Computed values

WC predicts that orthorhombic Co2 Fe1 Mn1 Ni4 in Pmm2 has a density of states within about 0.2 eV of the Fermi energy of 0.997 states/eV per atom, a spin polarization near EF of -15.66 % and a maximum local spin moment of 3.022 Bohr magnetons.
SG4 predicts that orthorhombic B3 C5 U4 in Pmm2 (under uniaxial strain of +3.6% in the [100] direction, other dimensions fixed) has a density of states within about 0.4 eV of the Fermi energy of 1.281 states/eV per atom.
LDA gives UCo2Ge2 in I4/mmm (+2.4% biaxial strain in the (001) plane) a volume per atom of 15 Å^3/atom. Experiment gives unstrained UCo2Ge2 (I4/mmm) a volume of 15.81 Å³/atom (diffraction).
HISS gives cubic Al1 Sn1 V6 in Pm-3 (remark: doubtful: the cells may be in different spin or electronic states, so their differences needn't come from the stated change) a density of states within about 0.2 eV of the Fermi energy of 0.287 states/eV per atom.
HSE06 predicts that trigonal Mg2 O4 Si1 in P-3m1 (under uniaxial strain of -2.25% in the [1-100] direction, other dimensions fixed) has an optical absorption threshold at 10 per micron of 7.884 eV, a reflectance at 589 nm of 5.426 %, an index of refraction at 589 nm of 1.607, an optical constant k at λ = 589 nm of 0.000, an index of refraction at 193 nm of 1.757 and an optical constant k at λ = 193 nm of 0.000. In the lab, unstrained Mg2 O4 Si1 (olivine) shows a refractive index of 1.651 (at 589 nm, mean index).
AM05 gives Sc3Pd2Al4 in P-6 an E_f of -0.7 eV atom⁻¹.
vdW-DF2 predicts that monoclinic Ba2 La1 Nb1 O6 in C2/m has a volume per atom of 17 Å^3/atom. When it is measured, the volume is 16.10 Å³/atom (diffraction).
PET-OMat-S+D3(BJ) (machine-learned potential) gives trigonal Cd3 Hg2 Te6 Zn1 in P3m1 (+0.8% (0001) biaxial strain) an E_strained − E_unstrained of 0.887 meV/atom and an average in-plane stress (tensile positive) of 0.527 GPa.
GFN1-xTB (tight binding) predicts that orthorhombic Al3 As2 Ga1 P2 in Amm2 (-1.6% (010) biaxial strain) has an E_strained − E_unstrained of 4.672 meV/atom and an average in-plane stress (tensile positive) of -2.171 GPa.
PBEsol+SOC predicts that tetragonal Ir1 Mn1 in P4/mmm (+1.5% biaxial strain parallel to (001), zero out-of-plane strain) has a density of states within about 0.4 eV of the Fermi energy of 1.020 states/eV per atom, a maximum local spin moment of 2.262 Bohr magnetons and a magnitude of the largest atomic orbital magnetic moment of 0.073 Bohr magnetons.
PBEsol gives tetragonal La2 O2 Y1 in I4/mmm (under uniaxial strain of +3.6% in the [100] direction, other dimensions fixed) a density of states within about 0.2 eV of the Fermi energy of 1.466 states/eV per atom, an E_strained − E_unstrained of 9.346 meV/atom and an axial stress under uniaxial loading (tensile positive) of 2.933 GPa.
PBEsol gives BaPt2P in I41/amd (+4.5% biaxial strain in the (110) plane, other dimensions held) a density of states within about 0.2 eV of the Fermi energy of 0.357 states/eV per atom, an E_strained − E_unstrained of 66.39 meV/atom and an average in-plane stress (tensile positive) of 8.254 GPa.
PET-MAD-S 1.6 (machine-learned potential) predicts that tetragonal As2 B1 Ga1 Si4 in I-4 has a lowest Γ-point phonon frequency excluding acoustic modes (imaginary reported as negative) of 134.3 cm-1.
LDA predicts that CdScPS in R3m has a directionally averaged hole effective mass (harmonic mean) of 1.626 m₀.
r²SCANh predicts that orthorhombic Be1 Sb2 Si1 in Fdd2 has a theoretical bandgap of 1.0 eV.
WC gives cubic Ag1 Hf1 Zn2 in Fm-3m a density of states within about 0.2 eV of the Fermi energy of 0.464 states/eV per atom and an average electron speed at the Fermi level of 5.293 10⁵ m/s.
rSCAN predicts that tetragonal B2 Ta3 in P4/mbm (-1.5% (110) biaxial strain) has a density of states within about 0.2 eV of the Fermi energy of 0.245 states/eV per atom.
LDA predicts that orthorhombic Ag2 Fe1 in Pnma has a net magnetization of 0.9 μB per atom.
PET-OMat-S (machine-learned potential) gives LiPtNiGa in F-43m a stiffness matrix element C11 of 126.0 GPa, a stiffness matrix element C12 of 142.0 GPa and a stiffness matrix element C44 of 81.94 GPa.
SOGGA11 gives C6H4N2Se in P21/c (at 3 GPa) (remark: doubtful) an electron band mass of 3.90 m₀.
LDA gives TiNb2Cd in P42/mmc (remark: doubtful: it includes the strain energy of another functional's geometry) an E_f of 0.1 eV atom⁻¹.
HSE06 gives orthorhombic Hf1 Ir3 Ta2 Zn6 in Cmm2 (remark: doubtful: it includes the strain energy of another functional's geometry) an E_f of -0.3 eV atom⁻¹.
LDA gives infinite-layer YNiO2 in P4/mmm (remark: doubtful) a maximum local spin moment of 0.000 Bohr magnetons.
PBEsol gives FePt2Ni6 in C2/m a density of states within about 0.2 eV of the Fermi energy of 1.185 states/eV per atom, a spin polarization near EF of -53.48 % and a maximum local spin moment of 2.870 Bohr magnetons.